- Sr6MgHf(BO3)6 in R-3: an estimate of Ce³⁺'s light (r²SCAN+U ΔSCF and a learned potential's force constants) estimated Ce³⁺ Stokes shift 0.61 eV, estimated FWHM of each of the two Ce³⁺ emission bands at 300 K 318 meV
- La2OCl4 in P21/m: an estimate of Ce³⁺'s light (r²SCAN+U ΔSCF and a learned potential's force constants) estimated Ce³⁺ Stokes shift 0.43 eV, estimated FWHM of each of the two Ce³⁺ emission bands at 300 K 261 meV
- orthorhombic AlLaSr$_2$O$_5$ in Ima2, no. 46: an estimate of Ce³⁺'s light (r²SCAN+U ΔSCF and a learned potential's force constants) estimated Ce³⁺ Stokes shift 0.32 eV, estimated FWHM of each of the two Ce³⁺ emission bands at 300 K 233 meV
- trigonal lanthanum gadolinium oxide in P3m1, no. 156: an estimate of Ce³⁺'s light (PBEsol ΔSCF and a learned potential's force constants) estimated Ce³⁺ Stokes shift 0.23 eV, estimated FWHM of each of the two Ce³⁺ emission bands at 300 K 199 meV
- hexagonal Sc$_2$GdRb$_3$O$_6$ in P6$_3$/mcm, no. 193: an estimate of Ce³⁺'s light (PBEsol ΔSCF and a learned potential's force constants) estimated Ce³⁺ Stokes shift 0.23 eV, estimated FWHM of each of the two Ce³⁺ emission bands at 300 K 213 meV
- orthorhombic AlLaSrBaO$_5$ in Pbcm, no. 57: an estimate of Ce³⁺'s light (PBEsol ΔSCF and a learned potential's force constants) estimated Ce³⁺ Stokes shift 0.27 eV, estimated FWHM of each of the two Ce³⁺ emission bands at 300 K 213 meV
- rhombohedral KGdC$_2$O$_6$ in R$\bar{3}$, no. 148: an estimate of Ce³⁺'s light (PBEsol ΔSCF and a learned potential's force constants) estimated Ce³⁺ Stokes shift 0.30 eV, estimated FWHM of each of the two Ce³⁺ emission bands at 300 K 232 meV
- monoclinic lanthanum orthoborate in C2/c, no. 15: an estimate of Ce³⁺'s light (r²SCAN+U ΔSCF and a learned potential's force constants) estimated Ce³⁺ Stokes shift 0.19 eV, estimated FWHM of each of the two Ce³⁺ emission bands at 300 K 187 meV